MACE-MPA-0 (machine-learned potential) gives DyH₃ [P6₃/mmc] a c44 of 45.71 GPa, a highest Γ-point phonon frequency of the simulation cell of 1364 cm-1, a VRH Poisson's ratio of 0.216, a polycrystalline longitudinal elastic wave velocity v_l of 5.069 km s⁻¹, an isotropic aggregate V_S of 3.050 km s⁻¹ and a θ_D from elastic constants of 474.4 K. LAK gives Ru₃AsP [P3m1] (superlattice period 1 + 1) a D(E) averaged from about 0.4 eV below to about 0.4 eV above E_F of 0.563 states/eV per atom. SevenNet-0 (machine-learned potential) gives ordered CrHf₀.₅Zr₀.₅TaC₃ [Pmn2₁] (superlattice period 2 + 2) (remark: not the ground state) a bulk modulus K of 255 GPa. PET-OMat-S (machine-learned potential) predicts that HfVRuNi [P4mm] has a cell volume per atom of 15 Å³/atom. PET-OMat-S (machine-learned potential) gives quaternary Heusler MnFeCoGa [F4̄3m] (superlattice period 1 + 1) a ΔE_f of -0.1 eV/atom. DFT-r2SCAN predicts that Pt₂Co₃Cu₃ [R3̄m] (superlattice period 1 + 1) (remark: doubtful: it includes the strain energy of another functional's geometry) has a ΔE_f of 0.0 eV/atom. As measured, USbSe (P4/nmm) has a saturation moment per atom of 0.56 μB (5 K, spontaneous moment from easy-axis magnetisation). DFT-HSE06 predicts that USbSe [P4/nmm] has a net magnetization of 0.9 μ_B/atom. DFT-r2SCAN predicts that V₆GaNi [P4̄m2] (superlattice period 2 + 2) has a D(E) averaged from about 0.4 eV below to about 0.4 eV above E_F of 1.192 states/eV per atom. DFT-PBEsol predicts that ZrTaC₂ [P3̄m1] (superlattice period 3 + 3) has a D(E) averaged from about 0.4 eV below to about 0.4 eV above E_F of 0.256 states/eV per atom, a G_H of 206.5 GPa, a VRH Young's modulus of 499.6 GPa, a VRH Poisson's ratio of 0.210, a polycrystalline longitudinal elastic wave velocity v_l of 7.336 km s⁻¹ and an isotropic aggregate V_S of 4.447 km s⁻¹. DFT-PBEsol predicts that PdCuTe₂Se₂ [P2/m] (superlattice period 1 + 1) has a bulk modulus K of 79 GPa. Experimentally, RhGa (Pm-3m) has a volume of 13.55 Å³/atom (diffraction). DFT-PBEsol predicts that B2 RhGa [Pm-3m] has a cell volume per atom of 13 Å³/atom. PBEsol+SOC predicts that Co6AlGa [P4/mmm] (1 + 1 superlattice) has a net magnetization of 0.9 μ_B/atom. Experimentally, UPS (P4/nmm) has a saturation moment per atom of 0.3433 μB (single crystal, 20 K, vibrating-sample magnetometry). DFT-HSE06 gives UPS [P4/nmm] a net magnetization of 0.7 μ_B/atom. DFT-r2SCAN gives Ag2AlFeCl6I2 [P1] (2 + 2 superlattice) a mean interatomic distance between aluminum and its 3 nearest neighbouring atoms of 2.149 Å. SevenNet-0 (machine-learned potential) gives ordered In₀.₅Ga₀.₅As₀.₂₅P₀.₂₅Sb₀.₅ [P2] (superlattice period 2 + 2) a cell volume per atom of 29 Å³/atom. DFT-HSE06 gives ordered Mg₀.₅Zn₀.₅Se [P4̄2₁m] (superlattice period 2 + 2) a hole effective mass (harmonic mean over directions) of 0.816 mₑ. DFT-PBEsol predicts that ordered Ba₀.₅Sr₀.₅AuAs [P6̄m2] (superlattice period 2 + 2) has an optical reflectance for 589 nm light of 50.78 %, a real refractive index (589 nm) of 3.975, a 589 nm extinction coefficient of 2.748, a real refractive index (193 nm) of 1.555 and a 193 nm extinction coefficient of 1.651. Stillinger-Weber (force field) gives ordered Hg₀.₅Cd₀.₅S₀.₅Te₀.₂₅Se₀.₂₅ [R3m] (superlattice period 2 + 2) a cell volume per atom of 28 Å³/atom. r²SCAN+D3(BJ) gives CdI2-type VTe₂ a D(E) averaged from about 0.4 eV below to about 0.4 eV above E_F of 0.711 states/eV per atom, a spin polarisation of the electronic states near the Fermi level of 72.37 % and a largest local magnetic moment (spin contribution) of 1.596 μB. TM predicts that Ni₆CuAu [P2/m] (superlattice period 1 + 1) (remark: doubtful: it includes the strain energy of another functional's geometry) has a ΔE_f of 0.1 eV/atom. DFT-r2SCAN predicts that Ir₂Co₃Ni₃ [Pmn2₁] (superlattice period 2 + 2) has a ΔE_f of 0.0 eV/atom. DFT-r2SCAN gives CuInSeS [Pm] (superlattice period 2 + 2) a crystal density of 5.263 g/cc, a mean nearest-neighbour (NN) spacing of 2.379 Å, a lattice parameter along the a axis of 5.638 Å, a cell length b of 4.022 Å, a unit cell dimension c of 8.054 Å and a β (conventional cell) of 90.12 degrees. DFT-HSE06 predicts that Ta₆FeRu [C2/m] (superlattice period 2 + 2) has a ΔE_f of 0.0 eV/atom. DFT-r2SCAN gives ordered Mo₀.₅W₀.₅PtPd [Pmm2] (superlattice period 1 + 1) a crystal density of 16.26 g/cc, a mean nearest-neighbour (NN) spacing of 2.728 Å, a lattice parameter along the a axis of 2.766 Å, a cell length b of 3.946 Å, a unit cell dimension c of 8.260 Å and a mean interatomic distance between molybdenum and its 12 nearest neighbouring atoms of 2.768 Å. DFT (LDA) gives Ta₂NiRh [P2/m] (superlattice period 2 + 2) a D(E) averaged from about 0.4 eV below to about 0.4 eV above E_F of 0.944 states/eV per atom. MACE-MPA-0 (machine-learned potential) gives Ta6RhSb [Pm-3] (1 + 1 superlattice) a G_H of 81.73 GPa, a VRH Young's modulus of 222.6 GPa, a highest Γ-point phonon frequency of the simulation cell of 169.8 cm-1, a VRH Poisson's ratio of 0.362, a polycrystalline longitudinal elastic wave velocity v_l of 4.957 km s⁻¹ and an isotropic aggregate V_S of 2.307 km s⁻¹. Measurements on Cu3Al (phase not stated) find a formation enthalpy of -16.8 kcal/mol (298 K). DFT-HSE06 predicts that D0a Cu₃Al has a ΔE_f of -0.2 eV/atom. Experiment gives ReTe2 (orthorhombic, Pbca) a density of 9.712 g/cm³ (X-ray density). r²SCAN+rVV10 gives ReTe₂ [P6₃/mmc] a crystal density of 9.223 g/cc, a mean nearest-neighbour (NN) spacing of 2.690 Å, a lattice parameter along the a axis of 3.690 Å, a unit cell dimension c of 13.48 Å and a mean interatomic distance between rhenium and its 6 nearest neighbouring atoms of 2.690 Å. DFT-PBEsol gives Lu₄Sb₂BiAs [R3̄m] (superlattice period 1 + 1) a cell volume per atom of 26 Å³/atom. evGW@r²SCAN predicts that Ir2Sn2SeS [P-1] (4 + 4 superlattice) has a calculated bandgap energy of 1.1 eV. DFT-PBEsol gives HfFeZn₂Ag₂ [P4̄m2] (superlattice period 2 + 2) a cell volume per atom of 16 Å³/atom. PET-OMat-S (machine-learned potential) gives CoNiSi₂ [P2₁/m] (superlattice period 4 + 4) a cell volume per atom of 11 Å³/atom.